Simulation summary

F3Na3O3W (space group R3, No. 146) / DFT-r2SCAN / lowest optical phonon at the zone centre (negative if imaginary): 129.5 cm⁻¹ / mean electronic relative permittivity: 2.391 / long-wavelength refractive index (mean over directions): 1.546 / birefringence (extraordinary less ordinary index): -0.082
As4Cd2GeSi (space group I-4, No. 82), at 6 GPa / DFT-HSE06 / lowest optical phonon at the zone centre (negative if imaginary): 39.08 cm⁻¹
HgMg2Se8Zn5 (space group P3m1, No. 156), +3% uniaxial strain along [11-20] / DFT-r2SCAN / lowest optical phonon at the zone centre (negative if imaginary): 17.36 cm⁻¹
Br5Cs2HfI (space group I4mm, No. 107), +1% uniaxial strain along [110] / DFT-PBEsol / lowest optical phonon at the zone centre (negative if imaginary): 20.07 cm⁻¹ / mean electronic relative permittivity: 3.642 / long-wavelength refractive index (mean over directions): 1.908
C3Ta2WZr (space group R3m, No. 160) / DFT-PBEsol / lowest optical phonon at the zone centre (negative if imaginary): 61.34 cm⁻¹
BaIO6Tl (space group P312, No. 149) / DFT-r2SCAN / lowest optical phonon at the zone centre (negative if imaginary): 60.68 cm⁻¹
C54 Si2Ti (space group Fddd, No. 70), -3.6% biaxial strain in the (001) plane / DFT (LDA) / lowest optical phonon at the zone centre (negative if imaginary): 201.8 cm⁻¹
Te (space group R-3, No. 148), at 1.5 GPa / DFT (LDA) / lowest optical phonon at the zone centre (negative if imaginary): 66.43 cm⁻¹
CdHg2Zn2Se5 (space group R3m), +3.6% biaxial strain in the (0001) plane / Stillinger-Weber (force field) / lowest optical phonon at the zone centre (negative if imaginary): 28.67 cm⁻¹
Na2AlGaTe4 (space group I-42m) / DFT-PBEsol / lowest optical phonon at the zone centre (negative if imaginary): 65.23 cm⁻¹
S5SrZn4 (space group C2/m, No. 12) / DFT-r2SCAN / lowest optical phonon at the zone centre (negative if imaginary): -114.8 cm⁻¹ / mean electronic relative permittivity: 7.177 / long-wavelength refractive index (mean over directions): 2.679
half-Heusler CoSbTi, -1% uniaxial strain along [110] / DFT-r2SCAN / lowest optical phonon at the zone centre (negative if imaginary): 235.9 cm⁻¹ / mean lattice thermal conductivity at 300 K: 25.48 W/(m K) / mean lattice thermal conductivity at 300 K with a single isotope of each element: 26.21 W/(m K); vs experimental value: unstrained CoSbTi (F-43m): thermal conductivity 25 W/(m K) (300 K)